First-principles data

MnN₂Se₂ in P3̄m1, no. 164
functional: r²SCAN+rVV10
volume: 21 Å³ per atom

C₄H₆O₂ in P2₁/c, no. 14, 6 GPa
functional: PET-OMat-S+D3(BJ) (machine-learned potential)
volume: 7 Å³ per atom
experiment: C4H6O2 (P21/c) at ambient pressure: volume 8.96 Å³/atom (180 K, diffraction)

V₂NbCu₃ in P4/mmm, no. 123
functional: rev-vdW-DF2
volume: 13 Å³ per atom

Ti₃GaC in Pm3̄m, no. 221, (001)-plane biaxial strain: +3%
functional: vdW-DF
volume: 16 Å³ per atom